DFT results

Task: estimate the GGA-PBE result for Ge₄SnC₃ [P3m1].
Answer: density of states within about 0.2 eV of the Fermi level 0.223 states/eV per atom

Q: What does SevenNet-l3i5 (machine-learned potential) give for Sn₂CO [R3̄m]?
A: The bulk modulus is 111 GPa.

Q: What does rigid-ion Morse (force field) give for Ba₂SrTi₃O₉ [Cmmm] (under uniaxial strain of +2.4% in the [100] direction)?
A: The energy relative to the unstrained cell is 5.074 meV/atom and the uniaxial stress, positive in tension is 5.313 GPa.

Q: What does revTPSS give for RbYCdN₂ [Ima2]?
A: The hole mass (harmonic mean over directions) is 1.743 m_e.

Q: What does GGA-PBE give for Sr₂HfNbO₆ [P4/mmm]?
A: The energy of formation is -3.0 eV/atom.

Task: estimate the PBE+D3 result for Cd₂SnZnO₄ [P4mm].
Answer: energy of formation -1.0 eV/atom

Q: What does DFT-LDA give for CuAu-ordered In₀.₅Ga₀.₅P?
A: The lowest optical phonon at the zone centre (negative if imaginary) is 78.78 cm⁻¹.

Task: estimate the rev-vdW-DF2 result for ZrN (zirconium nitride) [P6₃/mmc] (under uniaxial strain of -0.5% in the [0001] direction).
Answer: volume 12 Å³/atom
Experiment gives unstrained ZrN (Fm-3m) a volume of 11.99 Å³/atom (diffraction).

Task: estimate the GGA-PBEsol result for BaTeF₆ [Fdd2] (under uniaxial strain of +2% in the [010] direction).
Answer: mean electron mass 3.62 m_e

Task: estimate the r²SCAN result for MnPtSb [P4₂/mmc].
Answer: net moment 1.5 μB/atom
Experiment gives MnPtSb (half-Heusler, MgAgAs-type C1b, F-43m) a saturation moment per atom of 1.373 μB (single crystal, 2 K, SQUID-VSM magnetometry).

Task: estimate the PBE+D3(BJ) result for Hf₂SnS₆ [P3̄m1].
Answer: volume 22 Å³/atom

Q: What does MACE-MPA-0 (machine-learned potential) give for CO₂ (carbon dioxide) [Ima2] (biaxially strained by +2% in the (010) plane)?
A: The energy relative to the unstrained cell is 6.617 meV/atom and the mean in-plane stress, positive in tension is 5.393 GPa.

Task: estimate the PW91 result for PbGe [F4̄3m] (at 4 GPa).
Answer: volume 31 Å³/atom

Task: estimate the DFT-LDA result for stage-1 rubidium graphite (at 8 GPa) (remark: doubtful).
Answer: density of states within about 0.4 eV of the Fermi level 0.171 states/eV per atom

Q: What does RPBE+D3 give for MgZnNBr [R3m] (at 0.5 GPa)?
A: The volume is 16 Å³/atom.

Task: estimate the GGA-PBEsol result for AgCu₂Sn [Pmn2₁] (biaxially strained by -1% in the (001) plane) (remark: doubtful).
Answer: energy relative to the unstrained cell 1.647 meV/atom

Task: estimate the GFN1-xTB (tight binding) result for InGa2N3 [I-4m2] (-1% biaxial strain in the (001) plane).
Answer: energy relative to the unstrained cell 1.092 meV/atom and mean in-plane stress, positive in tension -1.275 GPa

Q: What does LAK give for wurtzite aluminum antimonide [P6₃mc]?
A: The theoretical smallest direct gap is 1.445 eV.
Experimentally, AlSb (zincblende, F-43m) has a smallest direct gap of 2.39 eV (at zone centre, extrapolated to 0 K).

Q: What does GGA-PBE give for ordered ZnS₀.₇₅Se₀.₂₅ [P3m1]?
A: The theoretical band gap is 1.7 eV.

Task: estimate the revPBE result for Hf₂Si₂PI [P4mm].
Answer: theoretical band gap 0.0 eV

Q: What does GGA-PBE give for Sr₂GeTe₃ [P3̄m1]?
A: The mean electron mass is 0.22 m_e.

Task: estimate the PET-OMAD-S (machine-learned potential) result for AlIn₃N₂As₂ [Pm].
Answer: energy of formation -0.2 eV/atom

Task: estimate the SCAN result for Al₃PAsSb [P3m1].
Answer: theoretical band gap 0.8 eV

Task: estimate the GGA-PBEsol result for chalcopyrite magnesium germanium arsenide (same cell size and shape as MgSiAs₂).
Answer: elastic Debye temperature 265.9 K